First-principles data

| compound | space group | case | theory | remark | V/N [Å³/atom] | experiment |
|---|---|---|---|---|---|---|
| L12 TiPt3 | Pm-3m | at 4 GPa | MS-PBEl | - | 14.6 | TiPt3 (Pm-3m) at ambient pressure: volume 14.80 Å³/atom (diffraction) |
| Ni4N | Pm-3m | -0.8% equibiaxial strain in (001) | LDA | - | 9.5 | - |
| YSH | P63/mmc | +2% equibiaxial strain in (11-20) | PET-OMat-S (machine-learned potential) | - | 15.6 | - |
| Ta6BSi2 | P-62m | - | r2SCAN+rVV10 | - | 15.2 | - |
| Ga3AlPAs3 | Amm2 | -0.75% biaxial strain in the (001) plane | HSE06 | - | 22.1 | - |
| TaNbRuCu | P2/m | - | r2SCAN+rVV10 | - | 15.2 | - |
| gamma-Si3N4 | - | under uniaxial strain of +4.5% in the [111] direction | PET-OMat-S (machine-learned potential) | - | 8.8 | unstrained Si3N4 (P63/m): volume 10.40 Å³/atom (295 K, diffraction) |
| CaP | P-6m2 | - | PBEsol | - | 23.3 | - |
| Mg2LaPt2 | I4/mmm | - | r2SCAN | - | 21.1 | - |
| TlInSeCl6 | I-4 | under uniaxial strain of -2.4% in the [001] direction | r2SCAN | - | 26.9 | - |
| ZnZrF6 | R-3 | - | SevenNet-l3i5 (machine-learned potential) | doubtful | 17.1 | - |
| paramontroseite VO2 | - | -2.4% equibiaxial strain in (010) | HSE06 | - | 10.3 | unstrained VO2 (Pnma): volume 11.21 Å³/atom (diffraction) |